Bi2FeAlO6 (R3) by LDA+U => reciprocal of the direction-averaged inverse hole effective mass 1.861 m_0, largest local magnetic moment (spin contribution) 4.196 μ_B
LuB3O6 (C2) by MACE-MPA-0 (machine-learned potential) => formation energy -2.93 eV/atom
B6N5Sb (Cm) by GFN1-xTB (tight binding) => atomic volume 7.8 Å3/atom
L12 AlPt3 by PET-OMat-S (machine-learned potential) => lowest q = 0 optical phonon frequency ν_opt (minus sign if imaginary) 96.16 cm⁻¹
matlockite ClFPb, -4.5% uniaxial strain along [001] by DFT-PBE => calculated band gap 3.52 eV [experimental value: unstrained ClFPb (P4/nmm): optical gap = 4.59 eV (single crystal, transmission edge)]
SnTa2Zn (Pmmm) by DFT-PBE => atomic volume 18.2 Å3/atom
HfN2OSi (Cc) by SevenNet-l3i5 (machine-learned potential) (remark: without LO-TO splitting) => top zone-centre optical mode 946 cm⁻¹
BiClTe (P63mc), +1.5% uniaxial strain along [0001], other dimensions held by GW (G₀W₀@PBE) => calculated band gap 1.91 eV [experimental value: unstrained BiClTe (polar hexagonal layered, P63mc): band gap = 0.7 eV (optical spectroscopy)]
AuSn4 (Ccce), on the lattice of PtSn4 by DFT-PBEsol => average nearest-neighbor distance 2.808 Å, avg. NN distance at the Au site (8 neighbors) 2.832 Å
CaNb2O6Sr (P4/mmm) by MACE-MPA-0 (machine-learned potential) (remark: without LO-TO splitting) => top zone-centre optical mode 619 cm⁻¹
body-centered cubic Nb by MACE-MPA-0 (machine-learned potential) => c11 233.4 GPa, c12 120.2 GPa, c44 -16.71 GPa [experimental value: C11 = 245.5 GPa (single crystal, 298 K), C12 = 134.5 GPa (bcc), C44 = 28.7 GPa (single crystal, 300 K)]
β-As2Ni, +0.8% biaxial strain in the (001) plane by DFT-PBEsol => calculated band gap 0.00 eV [experimental value: unstrained As2Ni (β, rammelsbergite, marcasite type, Pnnm): band gap = 0.05 eV (ceramic, thermal gap, approximate, from data at 400-500 K, resistivity vs temperature)]
Fe3CoNi8 (Pmmm), -1.2% biaxial strain in the (001) plane by MEAM (force field) => E_strained − E_unstrained 3.018 meV atom⁻¹, average of the two in-plane principal stresses (tension taken as positive) -3.644 GPa
cubic BiRb3 (Fm-3m), +1.5% uniaxial strain along [111] by PBE+D3 => atomic volume 46.8 Å3/atom
BaO (P4/nmm), on the lattice of PbO by DFT-PBEsol => reciprocal of the direction-averaged inverse hole effective mass 1.495 m_0
Ta2O5 (Cmmm), +0.8% uniaxial strain along [100] by DFT (r2SCAN) => atomic volume 13.9 Å3/atom [experimental value: unstrained Ta2O5 (Pmmm): volume = 12.73 Å³/atom (diffraction)]
InN8Sc5Y2 (P4/mmm) by DFT-PBEsol => shear modulus (VRH average) 135.8 GPa, Young's modulus (Voigt–Reuss–Hill average) 330.6 GPa, c11 366.7 GPa, c12 99.91 GPa, c13 111.1 GPa
BaGe (Cmcm) by DFT (r2SCAN) (remark: doubtful) => ⟨vF⟩ 3.740 10⁵ m/s
CuSe (Fm-3m) by DFT-PBEsol => formation energy -0.09 eV/atom [experimental value: CuSe (P63/mmc): formation enthalpy = -39.6 kJ/mol, or -0.205 eV per atom (at 298 K, by calorimetry)]
Ag3Fe2Na11O9 (P3) by DFT (r2SCAN) => calculated band gap on the k-point mesh, which may exceed the true gap (0 if below 0.1 eV) 0.99 eV
YCoNi4 (Cmmm) by DFT-PBE => atomic volume 13.7 Å3/atom
NbTaV (Imma), -2.25% biaxial strain in the (001) plane by DFT-PBE => atomic volume 16.6 Å3/atom
OsFeNi6 (C2/m), -3% biaxial strain in the (001) plane by DFT-PBE => density of states within about 0.2 eV of the Fermi energy 1.117 states/eV per atom, degree of spin polarisation around EF -15.62 %, largest local magnetic moment (spin contribution) 2.842 μ_B, E_strained − E_unstrained 24.01 meV atom⁻¹, average of the two in-plane principal stresses (tension taken as positive) -11.77 GPa
BiSc6AlN8 (Pmm2) by MACE-MPA-0 (machine-learned potential) => formation energy -1.40 eV/atom